Calculated properties

Within PET-OMat-S (machine-learned potential), In7As5Sb2 (No. 119) (remark: without LO-TO splitting) is found to have a highest zone-center phonon frequency of 204 cm⁻¹.
Within r²SCAN, FePtCu2 (No. 99) is found to have a formation energy of -0.08 eV per atom.
Within AM05, PtNiCoAl3 (P4mm) is found to have a volume of 12.4 Å³ per atom.
Within PET-OMat-S (machine-learned potential), Ca3La3AlGa2Si3 (No. 5) is found to have a lowest optical phonon at the zone centre (negative if imaginary) of 84.28 cm⁻¹.
Ag2CuSbS4 (No. 121) was studied in HSE, where its formation energy equals -0.22 eV per atom.
GdNiAs (P63/mmc) was studied in PBEsol+U, where its volume equals 18.2 Å³ per atom.
Within GGA-PBEsol, AlB3P4 (Cm) (+0.8% biaxial strain in the (010) plane) is found to have an energy relative to the unstrained cell of 1.822 meV/atom and a mean in-plane stress, positive in tension of 2.696 GPa.
SnSi3 (No. 44) (under uniaxial strain of +0.8% in the [001] direction) was studied in GFN1-xTB (tight binding), where its volume equals 24.2 Å³ per atom.
Within GGA-PBEsol, MgZnAl (No. 189) is found to have a density of states within about 0.2 eV of the Fermi level of 0.345 states/eV per atom.
Within r²SCAN, La2PdCuGe2 (No. 187) is found to have a density of 7.234 g/cm³, a mean distance to the nearest neighbour of 2.747 Å, a lattice constant a of 4.313 Å, a lattice constant c of 8.452 Å and a mean distance from the Pd site to its 3 nearest neighbours of 2.490 Å.
AgHg2BSe2S2 (No. 31) was studied in HSE, where its density equals 6.861 g/cm³, its mean distance to the nearest neighbour equals 2.201 Å, its lattice constant a equals 8.077 Å, its lattice constant b equals 6.786 Å, its lattice constant c equals 6.552 Å and its mean distance from S to its nearest neighbour equals 1.918 Å.
B2 CoFe was studied in HISS, where its calculated band gap equals 0.00 eV. Experimentally, CoFe (phase not stated) has a band gap of 0 eV (metallic, no gap).
B35 iron germanide (under uniaxial strain of -3.6% in the [1-100] direction, other dimensions fixed) was studied in HSE, where its density of states within about 0.2 eV of the Fermi level equals 0.304 states/eV per atom, its spin polarisation near the Fermi level equals -7.67 %, its largest spin moment on one atom equals 2.864 μB, its energy relative to the unstrained cell equals 14.53 meV/atom and its uniaxial stress, positive in tension equals -8.708 GPa. Measurements on unstrained FeGe (P6/mmm) find an ordered moment of 1.6 μB (single crystal, for Fe, 4.2 K, single-crystal neutron diffraction).
HfCl2IBr (No. 7) was studied in GAM, where its mean electron effective mass equals 2.28 electron masses.
Within HSEsol, Sc2InY2N5 (No. 107) is found to have a mean electron effective mass of 0.27 electron masses.
Within GGA-PBEsol, LaVO4 (lanthanum vanadate) (No. 125) (at 1.5 GPa) is found to have a lowest optical phonon at the zone centre (negative if imaginary) of 91.62 cm⁻¹, a mean electronic relative permittivity of 5.149, a long-wavelength refractive index (mean over directions) of 2.269 and a birefringence (extraordinary less ordinary index) of 0.103.